First-principles data

Within LAK, Si4 Ti3 Zr1 (Pm, no. 6) (remark: doubtful: it includes the strain energy of another functional's geometry) is found to have a ΔEf of -0.73 eV/atom.

Within MACE-MPA-0 (machine-learned potential), Sn2Te3S (R-3m) is found to have a ΔEf of -0.17 eV/atom.

Within DFT (LDA), Ge3 Hf1 O9 Ti2 (P4mm, no. 99) (remark: doubtful: it includes the strain energy of another functional's geometry) is found to have a ΔEf of -2.54 eV/atom.

Within DFT (LDA), LiInBr4 (P3m1) is found to have a ΔEf of -1.08 eV/atom.

Within DFT-PBEsol, Al2 Ni7 Si2 (P-6m2, no. 187) is found to have a ΔEf of -0.53 eV/atom.

Within DFT-PBE, Au3 Rb1 S2 (C2/m, no. 12) is found to have a ΔEf of -0.34 eV/atom.

Cu3 Na1 Ru2 S6 (C2/m, no. 12) was studied in DFT-PBE, where its ΔEf equals -0.29 eV/atom.

KYTi2O6 (Amm2) was studied in SevenNet-l3i5 (machine-learned potential), where its ΔEf equals -2.99 eV/atom.

Within SevenNet-0 (machine-learned potential), HgMnS2 (R3m) (remark: not the ground state) is found to have a ΔEf of -0.33 eV/atom.

Within AM05, WC-type MoP is found to have a ΔEf of -0.77 eV/atom.

Within PBE+U, Ba3 Mn2 O9 Ru1 (Cm, no. 8) is found to have a ΔEf of -2.43 eV/atom.

C1 Hf2 N2 Zr1 (C2, no. 5) (ordered variant in C2) was studied in PET-OMat-S (machine-learned potential), where its ΔEf equals -1.58 eV/atom.

Within DFT-r2SCAN, HfSnO4 (P-4m2) (remark: doubtful: it includes the strain energy of another functional's geometry) is found to have a ΔEf of -2.81 eV/atom.

Within DFT (LDA), Fe1 In2 Mn1 O6 (P-6m2, no. 187) (remark: doubtful: it includes the strain energy of another functional's geometry) is found to have a ΔEf of -1.74 eV/atom.

Al2 C3 Hf8 N3 (P3m1, no. 156) was studied in PET-OMat-S (machine-learned potential), where its ΔEf equals -1.19 eV/atom.

Within DFT-PBEsol, Sr2PbGeO6 (P4/mmm) is found to have a ΔEf of -1.98 eV/atom.

C1 Sn1 (P3m1, no. 156) was studied in PET-OMat-S (machine-learned potential) (remark: doubtful: it includes the strain energy of another functional's geometry), where its ΔEf equals 1.20 eV/atom.

W3ZrGeSi7 (I4mm) was studied in DFT-PBE, where its ΔEf equals -0.27 eV/atom.

Within r²SCAN+rVV10, Pt1 Se4 Ti1 (C2/m, no. 12) is found to have a ΔEf of -0.80 eV/atom.

Co2 Ni1 Si6 (I4/mmm, no. 139) was studied in AM05 (remark: doubtful: it includes the strain energy of another functional's geometry), where its ΔEf equals -0.59 eV/atom.

Al2 Cu1 Rh1 (C2/m, no. 12) was studied in PW91, where its ΔEf equals -0.46 eV/atom.

Within PET-MAD-S 1.6 (machine-learned potential), Ag1 Te2 Tl1 (I-4m2, no. 119) is found to have a ΔEf of -0.06 eV/atom. In the lab, Ag1 Te2 Tl1 (I-4m2) shows a formation enthalpy of -62.1 kJ/mol (298 K, EMF).

Within DFT-PBE, ZrSi4Ge5 (I-4m2) (remark: doubtful: it includes the strain energy of another functional's geometry) is found to have a ΔEf of 0.16 eV/atom.

Within DFT-PBE, B2 AlPd is found to have a ΔEf of -0.87 eV/atom. In the lab, AlPd (phase not stated) shows a formation enthalpy of -185 kJ/mol.